DFT results

delafossite TaAgN2 (R-3m) by PET-OMat-S (machine-learned potential) (remark: without LO-TO splitting) -> top optical phonon 706 cm⁻¹
hafnium germanate (I-4m2), under 6 GPa pressure by PBEsol (remark: doubtful; without LO-TO splitting) -> top optical phonon 784 cm⁻¹
BST50 (P4mm) by PBEsol (remark: without LO-TO splitting) -> top optical phonon 753 cm⁻¹
WCeBa2S6 (P4/mmm) by PET-OMat-S (machine-learned potential) (remark: without LO-TO splitting) -> top optical phonon 397 cm⁻¹
CuTe, sheet, +4.5% biaxial strain in its plane by PBE (remark: without LO-TO splitting) -> top optical phonon 171 cm⁻¹
γ′-trinickel aluminide (Pm-3m) by PBEsol (remark: without LO-TO splitting) -> top optical phonon 344 cm⁻¹
zinc-blende gallium antimonide (F-43m), biaxially strained by +3% in the (001) plane by MACE-MPA-0 (machine-learned potential) (remark: without LO-TO splitting) -> top optical phonon 193 cm⁻¹ [observed: GaSb (F-43m): highest zone-centre phonon 226 cm⁻¹ (by Raman scattering, on a bulk sample)]
AuInSb2 (P-4m2) by PBE (remark: without LO-TO splitting) -> top optical phonon 153 cm⁻¹